Computed values

When MgGeO3 ilmenite (-1% uniaxial strain along [1-100]) is calculated with AM05, the theoretical minimum direct band gap is 4.229 eV. Measurements on unstrained MgGeO3 (Pbca) find an optical gap of 5.68 eV (polycrystal, 295 K, diffuse reflectance).
We ran rVV10 on face-centered cubic Ar (at 1.5 GPa) and found that its volume per atom is 29 Å3/atom.
We ran DFT (PBEsol) on SrAg6As2 [P4/mmm] (at 3 GPa) and found that its volume per atom is 19 Å3/atom.
We ran rVV10 on Ti3Cu2In3 [P-62m] (+1.6% biaxial strain in the (0001) plane) and found that its volume per atom is 18 Å3/atom.
When Au7Ag2In2 [C2/m] (+1% uniaxial strain along [001], other dimensions held) is calculated with DFT (PBEsol), the DOS near E_F (about ±0.4 eV) is 0.314 states/eV per atom.
When BaSe [P6_3/mmc] is calculated with BEEF-vdW, the C33 is 80.36 GPa, the C44 is 18.53 GPa, the ν (Hill average) is 0.269, the longitudinal wave speed c_L in a polycrystal is 3.443 km s⁻¹, the aggregate shear-wave velocity V_S is 1.937 km s⁻¹ and the Debye temperature (elastic) is 192.2 K.
When C4H4Cl2 [P-1] (at 3 GPa) is calculated with r²SCAN+D3(BJ), the effective mass of electrons is 0.86 mₑ.
We ran SCAN on cubic Hf3N4 [I-43d] (-1.5% biaxial strain in the (110) plane) and found that its theoretical minimum direct band gap is 1.235 eV. Measurements on unstrained Hf3N4 (cubic (c-Hf3N4), I-43d) find a band gap of 1.8 eV.